Calculated properties

compound & space group & case & functional & remark & result & experiment \\
\hline
GaAl₄P₅ & R3m & +3% (0001) biaxial strain & GFN1-xTB (tight binding) & - & volume 22.6 Å³ per atom & - \\
HfSSe & P3m1 & - & r²SCAN+rVV10 & without LO-TO splitting & top optical phonon 308 cm⁻¹ & - \\
Te & Pm-3m & +0.75% biaxial strain in the (110) plane & DFT (PBE) & - & density of states within about 0.2 eV of the Fermi level 0.596 states/eV per atom; energy relative to the unstrained cell 0.924 meV/atom; mean in-plane stress, positive in tension 0.462 GPa & - \\
B1 GaN & - & - & DFT (PBEsol) & - & shear modulus (Hill average) 153.5 GPa; Young's modulus (Hill average) 377.2 GPa; elastic constant C11 355.0 GPa; elastic constant C12 170.0 GPa; elastic constant C44 215.6 GPa & GaN (P63mc): shear modulus = 120 GPa (isotropic average); GaN (hexagonal, P63mc): Young's modulus = 305 GPa (Voigt average of measured single-crystal stiffnesses) \\
B1 SrSe & - & - & PBE+D3(BJ) & - & theoretical smallest direct gap 2.698 eV & smallest direct gap = 4.47 eV (NaCl type, single crystal, 2 K, direct gap at X point) \\
Zn₂AsBr & P3m1 & - & DFT (PBE) & - & energy of formation -0.40 eV per atom & - \\
HfMoO₅ & Pm & -1.5% [100] uniaxial strain & PET-MAD-S 1.6+D3(BJ) (machine-learned potential) & - & volume 13.2 Å³ per atom & - \\
Ni₆GaBi & Pmm2 & - & PET-OMat-S (machine-learned potential) & - & volume 12.7 Å³ per atom & - \\
AgAsO₃ & R3m & - & PBE0@PBE & - & theoretical smallest direct gap 3.111 eV & - \\
C11b WSi₂ & - & -2.4% [001] uniaxial strain & r²SCAN+SOC & - & density of states within about 0.2 eV of the Fermi level 0.070 states/eV per atom & - \\
cubic GeS & Fm3̄m & - & DFT (PBE) & - & volume 20.0 Å³ per atom & GeS (Pnma): volume = 20.48 Å³/atom (diffraction) \\
ZrTiC₂ & P4/mmm & - & DFT (PBEsol) & - & density 5.922 g/cm³; mean distance to the nearest neighbour 2.246 Å; lattice constant a 3.191 Å; lattice constant c 4.492 Å; shortest distance from Ti to another atom 2.246 Å & - \\
Ni₂GeSi & Pmn2₁ & -1% [010] uniaxial strain & DFT (PBEsol) & - & longest distance from Ge to its first shell of neighbours 2.743 Å; mean transverse strain 0.337 % & - \\
ScSb₃SeTe₅ & Pm & - & PBE+D3(BJ) & - & mean distance from the Sc site to its 6 nearest neighbours 2.897 Å & - \\
K₂VSi₃O₉ & R3 & - & PBE+U & - & net moment 0.07 μB per atom & - \\
dhcp Al & - & - & PET-OMAD-S (machine-learned potential) & - & volume 16.2 Å³ per atom & Al (Fm-3m): volume = 16.41 Å³/atom (diffraction) \\